Calculated properties

Within MACE-MPA-0 (machine-learned potential), CdCu2O3 (Cmmm, No. 65) is found to have a mean atomic volume of 12.1 Å³/atom.
O6SrTeZr (P312, No. 149) was studied in DFT-r2SCAN, where its C13 equals 52.52 GPa, its C33 equals 95.23 GPa, its C44 equals 39.98 GPa, its VRH Poisson's ratio equals 0.299, its isotropic aggregate V_P equals 5.581 km s⁻¹ and its transverse acoustic velocity v_T in polycrystalline form equals 2.990 km s⁻¹.
Ti3Co2Ni (C2/c) (-2.25% uniaxial strain along [001]) was studied in DFT-r2SCAN, where its lattice parameter along the a axis equals 4.949 Å, its unit cell dimension b equals 13.67 Å, its cell parameter along the c axis equals 4.836 Å, its volumetric mass density equals 6.748 g/cm3, its average nearest-neighbor distance ⟨d_NN⟩ equals 2.437 Å and its d_min(Ni–first shell) equals 2.423 Å.
Experimentally, MoSe2 (P63/mmc) has a formation enthalpy of -234.4 kJ/mol, or -0.8098 eV/atom (298 K, fluorine combustion calorimetry). MoSe2 (P-3m1, No. 164) was studied in vdW-DF-C09, where its formation energy from the elements equals -0.45 eV atom⁻¹.
Within TM, Ag2AuSb4 (C2/m) is found to have a density of states within about 0.2 eV of the Fermi energy of 0.521 states/eV per atom.
In experiments on S (Fddd), the volume is 25.32 Å³/atom (diffraction). Within PBEsol+D3, S (R-3m) is found to have a mean atomic volume of 20.1 Å³/atom.
Within DFT-HSE06, AsB4Ga2In2P7 (P1, No. 1) (P1 order with 17% unlike pairs) is found to have a mean atomic volume of 16.8 Å³/atom.
ClHSSn (R3m, No. 160) was studied in rev-vdW-DF2 (remark: doubtful: it relaxed to a cell whose proportions differ from the given one's by over 8%), where its mean atomic volume equals 18.1 Å³/atom.
C2TcU (Pnma, No. 62) was studied in DFT-r2SCAN, where its first-shell U bond distance (max.) equals 2.483 Å.
Al3As3InP (P3m1, No. 156) was studied in MS-B86bl, where its formation energy from the elements equals -0.45 eV atom⁻¹.
Within DFT-r2SCAN, Al2B2Os (P4/mbm, No. 127) is found to have a mean atomic volume of 10.4 Å³/atom.
Within rMS-RPBEl, Au6InSn2 (C2/m, No. 12) is found to have a formation energy from the elements of -0.12 eV atom⁻¹.
Ta5W2 (R-3m, No. 166) was studied in DFT-PBEsol (remark: without LO-TO splitting), where its highest phonon wavenumber at q = 0 (without LO–TO splitting) equals 187 cm-1.
When C8H10N2O6 (P1) at ambient pressure is measured, the volume is 9.63 Å³/atom (293 K, diffraction). C8H10N2O6 (P1, No. 1) (at 1.5 GPa) was studied in rVV10, where its mean atomic volume equals 8.3 Å³/atom.
Cu2MgMnN (P4/mmm, No. 123) was studied in TM, where its magnetization M equals 0.00 μ_B/atom.
Ca4SnGeTe6 (C2/m) was studied in DFT (LDA), where its m_h* (harmonic average over directions) equals 0.298 m_e.